- ZnCa4Se5 in R3m, rhombohedral: HSEsol calculated smallest direct gap 2.42 eV, ρ 3.23 g/cm3, E_compound − E_competing phases 323 meV/atom
- chalcopyrite AlCuS2 in I-42d, tetragonal: HSE06 hybrid DFT calculated smallest direct gap 3.16 eV [expt.: band gap 3.46 eV]
- InCuTe2 in I-42d, tetragonal: r2SCAN+rVV10 calculated smallest direct gap 0.45 eV [expt.: band gap 0.97 eV (single crystal, 293 K, absorption edge from transmission and reflection)]
- Ta2Ba4O9 in P321, trigonal: HSE06 hybrid DFT calculated smallest direct gap 5.72 eV, ρ 6.75 g/cm3, E_compound − E_competing phases -50 meV/atom
- Ga4SiSb2Te in I-42m, tetragonal: HSE06 hybrid DFT calculated smallest direct gap 1.22 eV
- CdMgSi2P4 in I-4, tetragonal: HSE06 hybrid DFT calculated smallest direct gap 2.12 eV, ρ 3.13 g/cm3, E_compound − E_competing phases -2 meV/atom
- Ge3AsP2 in C2/m, monoclinic: r2SCAN+rVV10 calculated smallest direct gap 0.87 eV
- Zn4Se3S in P-43m: HSE06 hybrid DFT calculated smallest direct gap 2.51 eV, calculated band gap in the presence of spin-orbit coupling 2.39 eV, ρ 4.93 g/cm3, E_compound − E_competing phases 8 meV/atom
- Tl2TeI6 in P2_1/c, monoclinic: HSE06 hybrid DFT calculated smallest direct gap 2.16 eV [expt.: optical gap 1.47 eV (optical)]
- 1T-HfSe2: r2SCAN+rVV10 calculated smallest direct gap 1.77 eV [expt.: smallest direct gap 2.02 eV (1T, reflectivity)]
- SiTe in Cmc2_1, orthorhombic: HSE06 hybrid DFT calculated smallest direct gap 1.07 eV
- cubic double perovskite NbYBa2O6: r2SCANh calculated smallest direct gap 4.38 eV, calculated band gap in the presence of spin-orbit coupling 4.35 eV, ρ 6.10 g/cm3, E_compound − E_competing phases -69 meV/atom [expt.: band gap 3.8 eV (powder, diffuse reflectance), density 6.11 g/cm³]
- Ga2Te5 in I4/m: HSEsol calculated smallest direct gap 1.50 eV, calculated band gap in the presence of spin-orbit coupling 1.40 eV, ρ 6.01 g/cm3, E_compound − E_competing phases -13 meV/atom [expt.: density 5.85 g/cm³ (tetragonal); Ga2Te5 (I4/m): smallest direct gap 1.36 eV (film, optical absorption corrected for scattering)]
- AgZnSe2O8 in C2/m, monoclinic: HSE06 hybrid DFT calculated smallest direct gap 1.96 eV, calculated band gap in the presence of spin-orbit coupling 1.82 eV
- wurtz-kesterite ZnAg2SiS4: HSE06 hybrid DFT calculated smallest direct gap 3.10 eV, calculated band gap in the presence of spin-orbit coupling 2.99 eV [expt.: optical gap 3.28 eV, band gap 3.28 eV (monoclinic, direct)]
- SnMg2GeP4 in I-4, tetragonal: HSE06 hybrid DFT calculated smallest direct gap 2.25 eV, calculated band gap in the presence of spin-orbit coupling 2.23 eV